First-principles data

r²SCAN+rVV10 gives CuGe2Sb2 in P-3m1 a density of 6.54 g/cm³, an energy above competing phases of 41 meV/atom, a cohesive energy of 3.53 eV/atom and a states at Fermi level of 0.23 per eV per atom.
r2SCAN meta-GGA predicts that Al1 Co7 in No. 187 has a density of 8.34 g/cm³, an energy above competing phases of 99 meV/atom, a cohesive energy of 4.62 eV/atom and a states at Fermi level of 0.78 per eV per atom.
r2SCAN meta-GGA gives magnesium metagermanate in No. 12 a density of 4.44 g/cm³, an energy above competing phases of 8 meV/atom and a cohesive energy of 5.17 eV/atom. Measurements on MgGeO3 (ilmenite, R-3) find a density of 4.97 g/cm³.
r2SCAN meta-GGA gives Ag2 N2 Se1 Te1 Th2(001) in No. 129 (remark: may be polar) a surface energy of 1.39 J/m².
r2SCAN meta-GGA gives ZnBe3WN4 in R3m a calculated band gap of 1.35 eV.
r²SCAN+rVV10 predicts that Au1 O1 Sb1 in No. 74 has a density of 8.65 g/cm³, an energy above competing phases of 297 meV/atom, a cohesive energy of 3.67 eV/atom and a states at Fermi level of 0.17 per eV per atom.
r2SCAN meta-GGA gives InOsO4 in P21/c a largest altermagnetic splitting of 0.44 eV, a mean altermagnetic splitting of 0.068 eV and a lead of the best altermagnetic order over the best other of 1.7 meV per magnetic atom.
r2SCAN meta-GGA gives Li5 Nb6 O18 in No. 1 a gain of the lowest order found, collinear or not, over the try's own of 0.0 meV per magnetic atom, a gain of a non-collinear order with the crystal held of 0.0 meV per magnetic atom, a gain of a non-collinear order over the lowest collinear one of 0.0 meV per magnetic atom, a gain of a non-coplanar order over the lowest flat or collinear one of 0.0 meV per magnetic atom, a lead of the lowest order, collinear or not, over parallel spins of 0.0 meV per magnetic atom and a magnetisation with spins free to turn of 0.04 T.
PBEsol+DMFT at 600 K with U = 5 eV and a fixed double counting predicts that In1 Ni1 Pt2 in No. 123 (u: 5.0, double counting: fixed, kelvin: 600) has a magnetic ions' share of the states at the poorer edge of the gap by DMFT, taken as 0 if there is no gap or a wide band sets it of 0.00 %.
r2SCAN meta-GGA gives Al2 Fe1 Rh1 in No. 123 a largest atomic moment of 2.14 μB and a lead of parallel spins over the best other order of -25 meV per magnetic atom.
r2SCAN meta-GGA predicts that Cu3 O5 Si1 in No. 11 (remark: the magnetic order is undecided) has a magnetic moment of 0.00 μB per atom.
r2SCAN meta-GGA gives yttrium orthophosphate in No. 115 a volume of 15.9 Å³ per atom. When YPO4 (I41/amd) is measured, the volume is 11.87 Å³/atom (diffraction).
r2SCAN meta-GGA predicts that O4 Ru3 in No. 31 has a largest atomic moment of 0.81 μB, a magnetisation of 0.00 T and a size of the spin polarisation at Fermi level of 0.00 %.
r2SCAN meta-GGA predicts that NbO2F in Cmcm has a calculated least direct gap of 2.84 eV. In the lab, NbO2F (alloy, Pm-3m) shows a band gap of 3.1 eV (diffuse reflectance).
r2SCAN meta-GGA predicts that O5 Rh1 Sr3 in No. 15 has a volume of 14.4 Å³ per atom.
r2SCAN meta-GGA gives O9 Si3 Sr2 Yb1 in No. 15 a density of 4.43 g/cm³, an energy above competing phases of 23 meV/atom, a cohesive energy of 6.24 eV/atom and a states at Fermi level of 0.18 per eV per atom.
HSE06 hybrid DFT gives Na4CaCd3Zr2O10 in C2/m a calculated least direct gap of 3.85 eV, a density of 5.29 g/cm³ and an energy above competing phases of 35 meV/atom.
r2SCAN meta-GGA predicts that C1 Ca2 in No. 225 has a density of 2.50 g/cm³ and a cohesive energy of 3.70 eV/atom.
r²SCAN+rVV10 gives Ag1 La1 O5 Sb2 in No. 14 a volume of 15.4 Å³ per atom.
r2SCAN meta-GGA gives N5 Ta1 W2 in No. 63 a density of 10.42 g/cm³, an energy above competing phases of 136 meV/atom, a cohesive energy of 6.62 eV/atom and a states at Fermi level of 0.35 per eV per atom.
r²SCAN+rVV10 gives H1 S1 Sc1 in No. 187 a volume of 12.3 Å³ per atom.
r²SCAN+U gives Al2 Ni2 O5 in No. 2 a formation energy of -2.42 eV per atom.
r2SCAN meta-GGA predicts that LiHf2O3(BO3) in Pc has a formation energy of -3.22 eV per atom.
PET-MAD, harmonic, on a structure that the potential relaxed and DFT didn't predicts that Hf1 Nb1 Si2 in No. 14 has a lowest optical phonon at Γ (negative if imaginary) by a learned potential of 38 cm⁻¹, a highest phonon at Γ without the LO shift by a learned potential of 438 cm⁻¹, a lowest phonon among the waves that double the cell (negative if imaginary) by a learned potential of 20 cm⁻¹, a most imaginary phonon (negative, or 0 if there is none) by a learned potential of 0 cm⁻¹, a top of the phonon spectrum by a learned potential of 438 cm⁻¹ and a mean phonon frequency by a learned potential of 233 cm⁻¹.
r2SCAN meta-GGA predicts that Ge3 Ru8 Sn1 Ti1 V3 in No. 221 has a calculated band gap of 0.00 eV.
PET-MAD, harmonic, on a structure that the potential relaxed and DFT didn't predicts that In3 P2 in No. 36 has a lowest optical phonon at Γ (negative if imaginary) by a learned potential of -4 cm⁻¹, a highest phonon at Γ without the LO shift by a learned potential of 338 cm⁻¹, a lowest phonon among the waves that double the cell (negative if imaginary) by a learned potential of -7 cm⁻¹, a most imaginary phonon (negative, or 0 if there is none) by a learned potential of -7 cm⁻¹ and a top of the phonon spectrum by a learned potential of 338 cm⁻¹.
r2SCAN meta-GGA gives LaMg2GaO5 in P1 a volume of 11.1 Å³ per atom.
r²SCAN+rVV10 gives Cl1 Mo1 O2 in No. 8 a bulk modulus of 47 GPa.
r2SCAN meta-GGA predicts that AIS in No. 156 has a formation energy of -0.55 eV per atom.
r2SCAN meta-GGA gives Ba3IrO6 in R-3 an energy above competing phases of 23 meV/atom.
r2SCAN meta-GGA predicts that Cr2 Cu5 Ga3 in No. 123 has a magnetic moment of 0.00 μB per atom.
r2SCAN meta-GGA predicts that Be2 Mg1 N2 in No. 115 has a density of 2.71 g/cm³ and a cohesive energy of 4.90 eV/atom.